Calculated properties

orthorhombic magnesium silicon nitride, under biaxial strain of -1% in the (010) plane by r2SCAN => me* 0.37 mₑ
ordered Ga0.375Al0.625N (space group Cm), under biaxial strain of -1% in the (001) plane by HSE06@PBE => computed lowest direct band-gap energy E_dir 4.683 eV
β-gallia, under biaxial strain of +1% in the (001) plane by PBE => average volume per atom 11 Å³ per atom; vs experimental value: unstrained Ga2O3 (C2/m): volume = 10.44 Å³/atom (273 K, diffraction)
ordered Ga0.5In0.5As0.5Sb0.5 (space group P3m1) by PET-MAD-S 1.6 (machine-learned potential) => bulk elastic modulus 52 GPa
NaBiH6 (space group R-3), under biaxial strain of +1.5% in the (0001) plane by PBE (remark: doubtful) => lattice parameter along the a axis 5.161 angstrom, c-axis length 14.74 angstrom
ordered PbS0.5Se0.5 (space group P4/nmm), under biaxial strain of -1.5% in the (001) plane by r2SCAN => average volume per atom 27 Å³ per atom
MnVO4 (space group Cmmm) by PBE => average volume per atom 10 Å³ per atom
ordered W0.5Mo0.5Se0.5Te1.5 (space group P3m1), +2.25% shear, axes [11-20] and [1-100] by rev-vdW-DF2 => computed lowest direct band-gap energy E_dir 1.020 eV
VZn3 (space group Pm-3m), -4.5% biaxial strain in the (001) plane by WC => computed band-gap energy 0.0 eV
ordered NbSe0.5Te1.5 (space group P3m1) by PBE+D3(BJ) => elastic tensor component C33 73.89 GPa, elastic tensor component C44 5.08 GPa, Hill-averaged Poisson ratio 0.340
4H-silicon carbide, external pressure of 12 GPa by Tersoff (force field) => average volume per atom 10 Å³ per atom; vs experimental value: SiC (R3m) at ambient pressure: volume = 10.35 Å³/atom (diffraction)
NaZn2Ge2 (space group I4/mmm), lattice fixed to that of SrZn2Ge2 by r2SCAN => mean nearest-neighbour (NN) spacing 2.692 angstrom, Na-site bond length averaged over the 16 nearest neighbours 3.381 angstrom
anatase-type zirconium oxide, ε_[001] = -1.5%, uniaxial by PBEsol => lowest optical-branch frequency at the BZ center (negative for an imaginary mode) 131.6 1/cm, mean electronic dielectric constant ε∞ 4.485, directionally averaged long-wavelength refractive index 2.118, linear birefringence (e-ray index minus o-ray index) -0.048; vs experimental value: unstrained ZrO2 (baddeleyite, P21/c): size of the birefringence = 0.07 (greatest minus least index); unstrained ZrO2 (phase not stated): electronic permittivity = 4.84, refractive index = 2.19
Ba4TlCdSn2 (space group R-3m) by LDA => average DOS within approximately ±0.2 eV of the Fermi level 0.734 states/eV per atom
BiAsSeTe2, freestanding sheet by PBE (remark: doubtful) => VBM depth below vacuum 5.2 eV
Nb2MnCoSb2 (space group R3m), +3% axial strain along [11-20] at fixed cross-section by PBE => mean nearest-neighbour (NN) spacing 2.554 angstrom, shortest Nb–neighbor distance in the first coordination shell 2.476 angstrom, largest Nb–ligand distance in the first coordination shell 3.045 angstrom
Hg5S4Te (space group I-4m2), +1% biaxial strain in the (100) plane by Stillinger-Weber (force field) => average volume per atom 27 Å³ per atom
ordered In0.25Ga0.75N (space group P3m1) by HSEsol => computed lowest direct band-gap energy E_dir 1.645 eV; vs experimental value: In0.25Ga0.75N (alloy, wurtzite, P63mc): band gap = 2.71 eV (film, spectroscopic ellipsometry)
Hf3Ti2NbN6 (space group Amm2), +1.5% uniaxial strain along [100] by PBEsol => average volume per atom 11 Å³ per atom
ordered MoSe1.5Te0.5 (space group P3m1), ε_biax = +1.6% in the (0001) plane, all other strains zero by PBE+D3(BJ) (remark: without LO-TO splitting) => top zone-centre optical mode 337 1/cm
tetragonal tungsten disilicide (space group I4/mmm) by PBE => lattice parameter along the a axis 3.230 angstrom, c-axis length 7.868 angstrom, mass per unit volume 9.713 g cm⁻³, mean nearest-neighbour (NN) spacing 2.612 angstrom, minimum nearest-neighbour distance for W 2.629 angstrom; vs experimental value: a = 3.21, c = 7.829 Å (tetragonal), density = 9.88 g/cm³ (tetragonal MoSi2 type)
In4O4SSe (space group Pmmm) by PET-MAD-S 1.6 (machine-learned potential) => average volume per atom 17 Å³ per atom
ordered In0.75Ga0.25Se (space group P3m1), under biaxial strain of -1% in the (0001) plane by LDA => hole effective mass (harmonic mean over directions) 0.105 mₑ
WMoS2Se2 (space group P3m1) by PBE+D3(BJ) => computed band-gap energy 0.7 eV; vs experimental value: WMoS2Se2 (alloy, P63/mmc): optical gap = 1.74 eV (nanostructure, UV-Vis absorbance)
FeTi2Te3Se (space group Cm) by PBEsol => average volume per atom 21 Å³ per atom
MnFePd3Ni3 (space group P-4m2) by r2SCAN+rVV10 (remark: doubtful: it includes the strain energy of another functional's geometry) => formation energy -0.2 eV per atom
V4CN3 (space group P3m1) by r2SCAN => average volume per atom 11 Å³ per atom
ordered SrHf0.5Zr0.5O3 (space group P4/mmm) by PBEsol (remark: doubtful) => hole effective mass (harmonic mean over directions) 1.239 mₑ
ordered InTe0.125S0.125Se0.75 (space group R3m) by PBE+D3 (remark: doubtful: it includes the strain energy of another functional's geometry) => formation energy -0.5 eV per atom
Cs2MnFeS4 (space group Imm2), under biaxial strain of -3% in the (001) plane by PBE (remark: not the ground state) => average volume per atom 28 Å³ per atom
rock-salt niobium(IV) carbide (space group Fm-3m) by WC => average DOS within approximately ±0.2 eV of the Fermi level 0.362 states/eV per atom, ⟨vF⟩ 8.119 10⁵ m/s, Hill-averaged shear modulus GH 214.4 GPa, polycrystalline Young's modulus (Hill) 525.1 GPa, elastic tensor component C11 706.7 GPa, elastic tensor component C12 123.4 GPa; vs experimental value: shear modulus = 167 GPa (average shear modulus), Young's modulus = 580 GPa, C11 = 620 GPa (rock salt, single crystal), C12 = 200 GPa (rock salt, single crystal)
W2SO9 (space group Cmmm), external pressure of 3 GPa by PBE => average volume per atom 13 Å³ per atom